Q: What does GGA-PBE give for In<sub>3</sub>Li<sub>5</sub>O<sub>4</sub> in #12?
A: The average DOS within approximately ±0.4 eV of the Fermi level is 0.192 states/eV per atom.

Task: estimate the GGA-PBE result for Eu<sub>3</sub>GaO in #221.
Answer: average volume per atom 24.3 Å3/atom

Q: What does GGA-PBEsol give for TlPO<sub>3</sub> in #114 (-1% uniaxial deformation along [001])?
A: The cell parameter a is 7.604 angstrom, the lattice constant c is 10.96 angstrom, the ρ is 5.939 g cm⁻³, the mean nearest-neighbor separation is 1.774 angstrom, the minimum first-shell coordination distance d<sub>min</sub> of P is 1.497 angstrom and the longest P–X distance (X = first-shell neighbor) is 1.627 angstrom.
Experimentally, unstrained TlPO3 (P-421c) has a = 7.635, c = 11.087 Å.

Q: What does DFT-LDA give for LaY in P63/mmc (at 4 GPa)?
A: The ρ is 6.587 g cm⁻³, the mean nearest-neighbor separation is 3.429 angstrom and the shortest interatomic distance involving Y is 3.429 angstrom.

Q: What does r2SCAN+D3(BJ) give for demicheleite-(I) (BiSI) (-3% uniaxial deformation along [100])?
A: The average electron effective mass is 0.36 m_0.

Q: What does PW91 give for zinc-blende HfC in #216 (remark: without LO-TO splitting)?
A: The highest optical phonon frequency at Γ is 542 cm-1.

Task: estimate the GFN1-xTB (tight binding) result for InGaP2 in P3m1 (+2.4% biaxial strain in the (0001) plane, other dimensions held) (remark: without LO-TO splitting).
Answer: highest optical phonon frequency at Γ 319 cm-1
Experiment gives unstrained InGaP2 (alloy, F-43m) a highest zone-centre phonon of 372 cm⁻¹ (infrared transmission).

Task: estimate the optB88-vdW result for Ge<sub>2</sub>BiSbSe<sub>5</sub> in #160.
Answer: calculated VBM–CBM gap 0.16 eV

Q: What does r²SCAN give for a freestanding sheet of MoSeTe (+2.4% equibiaxial in-plane strain)?
A: The E<sub>vac</sub> − E<sub>CBM</sub> is 4.28 eV.

Task: estimate the GGA-PBE result for Cr<sub>3</sub>Rh<sub>2</sub>Sn<sub>2</sub> in #194.
Answer: maximum local spin moment 2.750 μB

Task: estimate the rSCAN result for WN in P63mc.
Answer: average DOS within approximately ±0.2 eV of the Fermi level 0.659 states/eV per atom and mean magnitude of the group velocity on the Fermi surface 4.084 10⁵ m/s

Q: What does r2SCAN+rVV10 give for rhombohedral CrCl<sub>3</sub> (-1.5% uniaxial deformation along [11-20])?
A: The strain averaged over the two transverse directions is 0.328 %.

Q: What does DFT-LDA give for Ti<sub>3</sub>Nb<sub>3</sub>C<sub>4</sub> in #156 (remark: doubtful)?
A: The average DOS within approximately ±0.2 eV of the Fermi level is 0.605 states/eV per atom.

Q: What does HSE give for HfSiO<sub>4</sub> in #164?
A: The calculated VBM–CBM gap is 5.33 eV.
As measured, HfSiO4 (amorphous) has a band gap of 6.0 eV.

Task: estimate the GGA-PBEsol result for rock-salt AgBr.
Answer: average volume per atom 22.9 Å3/atom
Experimentally, it has a volume of 24.07 Å³/atom (diffraction).

Q: What does DFT-LDA give for Fe4GeSi3 in R3?
A: The ρ is 7.304 g cm⁻³, the mean nearest-neighbor separation is 2.267 angstrom, the cell parameter a is 6.235 angstrom, the lattice constant c is 7.703 angstrom and the average of the 13 shortest interatomic distances from the Fe site is 2.529 angstrom.

Task: estimate the PBE+D3(BJ) result for WSSe in R3m (+1.5% biaxial strain in the (0001) plane).
Answer: calculated VBM–CBM gap 0.82 eV
Measurements on WSSe (R3m) find an optical gap of 1.77 eV (film, 1 layer, 295 K, micro-photoluminescence peak).

Task: estimate the GGA-PBE result for CoAuIn<sub>2</sub> in #65 (+3% (100) biaxial strain, out-of-plane dimension fixed) (remark: doubtful).
Answer: magnetization M 0.31 μ_B/atom

Q: What does DFT-LDA give for SiGe<sub>2</sub>N<sub>4</sub> in #11 (+2% biaxial strain parallel to (010))?
A: The calculated smallest valence-to-conduction band gap at the same k-point is 2.611 eV.

Q: What does optB88-vdW give for CoCu2 in Fm-3m (remark: doubtful: the average over energy may be far from the value at the Fermi level itself, and can even change the other way)?
A: The average DOS within approximately ±0.2 eV of the Fermi level is 1.798 states/eV per atom.

Task: estimate the PBE+D3(BJ) result for MoReSn<sub>2</sub>S<sub>8</sub> in #156 (+2.4% uniaxial deformation along [11-20]).
Answer: average volume per atom 19.8 Å3/atom

Task: estimate the SevenNet-l3i5 (machine-learned potential) result for WO3 in Pm-3m (-1.5% uniaxial strain along [001]).
Answer: elastic strain energy 6.199 meV/atom and applied uniaxial stress (σ > 0 for tension) -9.402 GPa

Q: What does AM05 give for ZrSnSe<sub>4</sub> in #115 (remark: doubtful: it includes the strain energy of another functional's geometry)?
A: The enthalpy of formation is -0.68 eV per atom.

Task: estimate the r²SCAN result for RbLiS in #194.
Answer: incompressibility 28 GPa